When orthorhombic Zn4ScCa in Pmmm, orthorhombic ((001) biaxial strain, ε_∥ = +2%, ε_⊥ = 0) is calculated with PET-MAD-S 1.6 (machine-learned potential), the strain energy per atom is 6.385 meV atom⁻¹ and the half-trace of the in-plane stress tensor (compression negative) is 2.625 GPa.
When orthorhombic SnGaAg in Fmmm, orthorhombic is calculated with BLYP, the density of electronic states g(E) within roughly 0.2 eV on either side of the Fermi level is 0.388 states/eV per atom.
We ran r²SCAN on SrTa2Pt2 in I4/mmm and found that its phonon resistivity ρ_ph perpendicular to c at T = 300 K is 16.04 μΩ·cm, its phonon-limited electrical resistivity ρ_c at 300 K is 15.04 μΩ·cm, its electron-phonon coupling strength λ is 0.244 and its electronic mean free path ℓ at 300 K is 11.04 nm.
We ran GGA-PBEsol on orthorhombic PdNi2S4 in Cmmm, orthorhombic (at p = 3 GPa) and found that its volume is 15 Å³/atom.
When trigonal Al2Fe7 in P-3m1, trigonal is calculated with r2SCAN+rVV10 (remark: doubtful: it includes the strain energy of another functional's geometry), the formation energy from the elements is -0.2 eV/atom.
We ran GGA-PBEsol on trigonal Al3GaN3As in P3m1, trigonal ((0001) biaxial strain, ε_∥ = -2.4%, ε_⊥ = 0) and found that its theoretical band gap is 0.0 eV.
We ran DFT-LDA on kotulskite (PdTe) in P63/mmc (+2.4% uniaxial strain along [1-100], other dimensions held) and found that its density of electronic states g(E) within roughly 0.2 eV on either side of the Fermi level is 0.509 states/eV per atom, its strain energy per atom is 5.308 meV atom⁻¹ and its longitudinal stress in uniaxial tension (+) or compression (−) is 3.690 GPa.
When tetragonal Zr2N2O in I4/mmm, tetragonal (-0.8% (001) biaxial strain) is calculated with r²SCAN, the a is 3.982 angstrom, the lattice constant c is 11.14 angstrom, the density ρ is 4.257 g/cm^3, the average nearest-neighbor distance is 2.041 angstrom, the shortest Zr nearest-neighbour distance is 1.967 angstrom and the largest Zr–ligand distance in the first coordination shell is 2.153 angstrom.
When cubic GaAuYHg in F-43m, cubic (cell parameters taken from MgYAuGa) is calculated with M11-L (remark: doubtful), the average Fermi velocity is 6.454 10⁵ m/s.
We ran vdW-DF2 on CaZn7O8 in P3m1 and found that its theoretical band gap is 1.2 eV.
We ran r²SCAN on tetragonal IrMo in P4/mmm, tetragonal and found that its density of electronic states g(E) within roughly 0.4 eV on either side of the Fermi level is 0.556 states/eV per atom.
When trigonal AlGa2N3 in P3m1, trigonal (under uniaxial strain of -1.5% in the [0001] direction) is calculated with HSE, the theoretical smallest valence-to-conduction band gap at the same k-point is 3.751 eV. Measurements on AlGa2N3 (alloy, P63mc) find a band gap of 4.09 eV (film, photoluminescence peak).
When tetragonal Ca2SrNAs in P4/mmm, tetragonal (cell parameters taken from SrCa2NSb) is calculated with HSE12, the theoretical smallest valence-to-conduction band gap at the same k-point is 1.280 eV.
When monoclinic ordered Al1.5In0.5SiS in C2, monoclinic is calculated with r²SCAN, the maximum zone-centre phonon frequency ω_max of the modelled cell is 474.3 1/cm and the mixing enthalpy with respect to I-42d Al2SiS and I-42d In2SiS is -4.358 meV atom⁻¹.
We ran MACE-MPA-0 (machine-learned potential) on hexagonal TiAlSiN in P63mc, hexagonal (remark: doubtful: it relaxed to a cell whose proportions differ from the given one's by over 8%) and found that its VRH shear modulus G is 33.36 GPa, its modulus of elasticity (Hill average) is 93.28 GPa, its elastic constant C11 is 240.1 GPa, its elastic constant C12 is 133.9 GPa, its elastic constant C13 is 91.39 GPa and its elastic constant C33 is 261.8 GPa.
We ran PET-MAD-S 1.6 (machine-learned potential) on tetragonal Cu2SrS2 in I4/mmm, tetragonal and found that its formation energy from the elements is -1.1 eV/atom.
When rhombohedral MoV6 in R-3, rhombohedral (-3% (0001) biaxial strain) is calculated with r²SCAN (remark: doubtful: two programs disagree under PBEsol), the half-trace of the in-plane stress tensor (compression negative) is -3.834 GPa.
We ran GGA-PBEsol on monoclinic ordered Ta0.5Nb1.5Ti0.5Hf0.5Si2 in Pm, monoclinic and found that its theoretical band gap is 0.0 eV.
When orthorhombic ordered Ba0.5Ca0.5Ga2O4 in Imm2, orthorhombic (at p = 20 GPa) is calculated with r²SCAN, the a is 7.756 angstrom, the b-axis length is 8.821 angstrom, the lattice constant c is 4.903 angstrom, the density ρ is 5.784 g/cm^3, the average nearest-neighbor distance is 1.890 angstrom and the shortest Ba nearest-neighbour distance is 2.615 angstrom. In the lab, Ba0.5Ca0.5Ga2O4 (Imm2) shows a = 8.254, b = 9.208, c = 5.161 Å (293 K, diffraction, on the paper's own axes).
When trigonal Nb2SrBa3O9 in P-3m1, trigonal (-3% (10-10) biaxial strain) is calculated with GGA-PBEsol (remark: without LO-TO splitting), the highest Γ-point phonon frequency is 843 1/cm.
When GaAl2As3 in P3m1 is calculated with HSE, the theoretical band gap is 2.0 eV.
We ran HSE on rhombohedral LaAgO2 in R-3m, rhombohedral and found that its theoretical band gap is 4.2 eV.
When orthorhombic Al3Ni2Pt2Co4Si in Fmm2, orthorhombic is calculated with PBEsol+SOC, the density of electronic states g(E) within roughly 0.4 eV on either side of the Fermi level is 1.103 states/eV per atom, the largest single-site spin moment (m_max) is 0.470 Bohr magnetons and the largest absolute orbital contribution to an atom's magnetic moment is 0.037 Bohr magnetons.
When HfNb2 in Cmcm is calculated with r²SCAN, the density of electronic states g(E) within roughly 0.2 eV on either side of the Fermi level is 1.262 states/eV per atom.
When trigonal Hf2GeN4 in P-3m1, trigonal is calculated with GGA-PBEsol (remark: without LO-TO splitting), the highest Γ-point phonon frequency is 951 1/cm.
We ran PET-MAD-S 1.6 (machine-learned potential) on tetragonal PdNb6Mo in I4/mmm, tetragonal (remark: without LO-TO splitting) and found that its highest Γ-point phonon frequency is 213 1/cm.
We ran WC+SOC on tetragonal Al3CuNiPt in P4mm, tetragonal and found that its theoretical band gap is 0.0 eV.
When Zr4ZnAg3In4 in Imm2 is calculated with HSE, the formation energy from the elements is -0.3 eV/atom.
When rhombohedral Ga4HgP4Se in R3m, rhombohedral is calculated with PET-MAD-S 1.6 (machine-learned potential), the frequency of the lowest Γ-point optical mode (negative values denote imaginary frequencies) is 25.00 1/cm, the average κ_L at 300 K is 6.184 W/(m·K), the phonon thermal conductivity κ_ph in the plane normal to c at 300 K is 8.042 W/(m·K), the c-axis κ_lat at 300 K is 2.467 W/(m·K) and the average lattice thermal conductivity of the isotopically pure crystal at 300 K is 6.356 W/(m·K).
When tetragonal Al2Se5 in I4/m, tetragonal is calculated with GGA-PBEsol, the mean clamped-ion dielectric constant is 10.25 and the static refractive index n(0) averaged over directions is 3.202.
We ran LMBJ on rhombohedral LuKTe2 in R-3m, rhombohedral and found that its hole conductivity effective mass (directional harmonic mean) is 0.411 m₀.
We ran MS0 on orthorhombic ordered Cd0.5Mg0.5S0.25Te0.5Se0.25 in Amm2, orthorhombic and found that its formation energy from the elements is -0.9 eV/atom.